First-principles data

PBEsol run on InN₂Sc(001) surface (#141), 4.5 Å film finished: CBM depth below vacuum = 3.8 eV
r2SCAN+D4 run on AlP, slab model of the (110) surface, about 8 Å thick, with Sb for the outermost P finished: CBM depth below vacuum = 4.2 eV
PBEsol run on rhombohedral GeSe(11-20) surface, 15.7 Å film finished: CBM depth below vacuum = 4.3 eV; vs observed: GeSe (Pnma): electron affinity 4.27 eV (ionisation energy less the band gap)
HSE06@PBE run on HfZrS2Se2 (Cm), sheet, 1 layer finished: CBM depth below vacuum = 4.7 eV
PBE run on PbSeSn₂Te₂(11-20) surface (#156), 4.4 Å film finished: CBM depth below vacuum = 3.4 eV
PBE+D4 run on AlGaN₂(11-20) surface (#160), 7.8 Å film finished: CBM depth below vacuum = 3.6 eV
LDA run on stibnite (S₃Sb₂), free-standing 2D crystal, 2 layers finished: CBM depth below vacuum = 4.4 eV
LDA run on zinc-blende CHf(110) surface, 14.3 Å film finished: CBM depth below vacuum = 3.3 eV
PBE+D3(BJ) run on CGeSi₂(100) surface (#31), 6.6 Å film finished: CBM depth below vacuum = 4.3 eV
HSE06@PBE run on beta-N₄Si₃(0001) surface, 5.9 Å film finished: CBM depth below vacuum = 3.4 eV; vs observed: N4Si3 (amorphous): electron affinity 2 eV
HSE06@PBE run on ferroelectric orthorhombic O₂Zr(100) surface, 5.3 Å film (remark: doubtful: the cells may differ in a second way, such as a distortion that only some of them made, so their differences needn't come from the stated change) finished: CBM depth below vacuum = 2.9 eV; vs observed: O2Zr (phase not stated): electron affinity 2.5 eV
PBE run on monoclinic HfO2 (P21/c), (010) surface, 10.3 Å film finished: CBM depth below vacuum = 1.9 eV; vs observed: HfO2 (phase not stated): electron affinity 2.7 eV
HSE06@PBE run on MgCaO2 (R-3m), (10-10) surface, 5.5 Å film finished: CBM depth below vacuum = 2.0 eV
revPBE+D3(BJ) run on GaS, free-standing 2D crystal finished: CBM depth below vacuum = 3.8 eV
HSE06@PBE run on 6H-SZn(10-10) surface, 10.8 Å film finished: CBM depth below vacuum = 3.6 eV; vs observed: SZn (phase not stated): electron affinity 3.9 eV (300 K)
r²SCAN run on BrSbSn₂(11-20) surface (#187), 4.3 Å film finished: CBM depth below vacuum = 4.2 eV
AM05 run on 3C-SiC (F-43m), (110) surface, 10.8 Å film, hydrogen-capped finished: CBM depth below vacuum = 3.3 eV
HSE06@PBE run on beta-Ge3N4 (P63/m), (0001) surface, 4.7 Å film finished: CBM depth below vacuum = 5.7 eV
r2SCAN+D4 run on In2TeSe (R3m), sheet, 3 layers (remark: doubtful) finished: CBM depth below vacuum = 4.1 eV
PBE run on Bi₂Sb₂SeTe₅, free-standing 2D crystal (remark: doubtful) finished: CBM depth below vacuum = 4.4 eV
PBE run on HfZrO4 (Pmmn), (100) surface, 5.3 Å film finished: CBM depth below vacuum = 2.1 eV
PBE+D3(BJ) run on In₂S₃Sb₂Te₃ (#8), free-standing 2D crystal, 2 layers (remark: doubtful) finished: CBM depth below vacuum = 4.9 eV
PBE0@PBE run on Ga₄S₃Se (#8), free-standing 2D crystal, 1 layer (remark: doubtful) finished: CBM depth below vacuum = 3.1 eV
PBEsol run on Cd₃SeTe₂(010) surface (#44), 13.5 Å film finished: CBM depth below vacuum = 4.2 eV